* HfAu5Al4 (P4/mmm, #123): HSE06 average volume per atom 16.8 A^3/atom
* rocksalt zinc oxide, +0.75% uniaxial strain along [001]: PBEsol average volume per atom 9.8 A^3/atom; vs experimental value: unstrained ZnO (P63mc): volume = 11.80 Å³/atom (diffraction)
* ordered CaCuSi0.5Ge0.5 (P-6m2, #187): LDA average volume per atom 18.8 A^3/atom
* ordered Ga0.5Al0.5N (P-4m2, #115), at 7.5 GPa: PBEsol average volume per atom 10.5 A^3/atom
* Be2HF3 (C2): r2SCAN average volume per atom 11.5 A^3/atom
* ordered In0.75Ga0.25P0.75As0.25 (Pm, #6), at 2 GPa: PBEsol average volume per atom 23.9 A^3/atom
* KAgF2 (R-3m, #166): BEEF-vdW average volume per atom 24.4 A^3/atom
* BeGa2Te3Se (P1, #1): r2SCAN average volume per atom 27.3 A^3/atom
* NaBO2 (C2/c): rVV10 average volume per atom 10.8 A^3/atom; vs experimental value: NaBO2 (R-3c): volume = 11.08 Å³/atom (diffraction)
* PtZnIn2 (P63/mmc, #194): PBEsol average volume per atom 19.0 A^3/atom
* TaPd (P4/nmm, #129), +0.8% uniaxial strain along [100]: SCAN average volume per atom 16.1 A^3/atom
* BeCd2O3 (Imm2, #44): r2SCAN average volume per atom 12.3 A^3/atom
* NbRhPtZn (I-4m2): r2SCAN average volume per atom 14.9 A^3/atom
* Ba2AuP (Fm-3m, #225): SCAN average volume per atom 30.4 A^3/atom
* Sr2Ca4Te3Se3 (C2/m, #12): PBEsol average volume per atom 29.8 A^3/atom
* magnesium indium sulfide (I-4, #82): LDA average volume per atom 23.9 A^3/atom; vs experimental value: MgIn2S4 (Fd-3m): volume = 21.80 Å³/atom (diffraction)